When 4H-SnS₂ (#186) is calculated with HSEsol, the theoretical band gap is 1.83 eV. Experiment gives it a band gap of 2.22 eV (4-layer polytype, optical absorption).

When a (0001) thin film of Cd₂SrP₂ (~15 Å thick, indexed on the ordered crystal's axes, outermost Cd replaced by Zn) is calculated with HSE06@PBE, the ionization energy is 5.37 eV.

When the (111) cubic Ag₂O surface (#224) (film thickness 8.2 Å) is calculated with DFT-PBEsol, the surface energy is 0.60 J/m².

When the (112̄0) Pb₂CGe surface (#160) (film thickness 4.0 Å) is calculated with DFT-PBEsol, the mean distance to the nearest neighbour is 2.330 Å, the distance between the film's outermost nuclei is 3.284 Å and the shortest distance between two atoms is 2.187 Å.

We ran PBE+D3(BJ) on a neutral Se-on-S antisite defect (SeS) (site 2 of 3) in Mo₂S₃Se (#164) (calculated in a cell of 36 atoms) and found that its mean outward shift of the defect site's first shell of neighbours is 0.038 Å and its largest shift of a host atom is 0.043 Å.

We ran PBE+D3(BJ) on a freestanding sheet of Bi₂SSe₂ (#166) (layer count 2) and found that its ionization energy is 5.58 eV.

When the (100) CuAgCeGe₂ surface (#119) (film thickness 4.2 Å) is calculated with DFT-PBE, the mean distance to the nearest neighbour is 2.597 Å, the distance between the film's outermost nuclei is 3.364 Å and the shortest distance between two atoms is 2.429 Å.

We ran SevenNet-0+D3(BJ) (machine-learned potential) on NbTaY₂O₈ (#3) and found that its transverse speed of sound in a polycrystal is 3.126 km/s and its elastic Debye temperature is 449.6 K.

We ran MACE-MPA-0 (machine-learned potential) on the (100) surface of FeCoAs2 (Pmn21) (8.5 Å film) and found that its surface energy is 1.33 J/m².

We ran DFT (LDA) on the (001) monoclinic ZrO₂ surface (film thickness 5.2 Å) and found that its ionization energy is 7.49 eV.

When Cd₂SeS (#115) is calculated with r2SCAN+D3(BJ), the volume is 26.6 Å³ per atom.

When SnSi₂Ge₃ (#8) is calculated with hybrid DFT (HSE06), the theoretical band gap is 0.81 eV.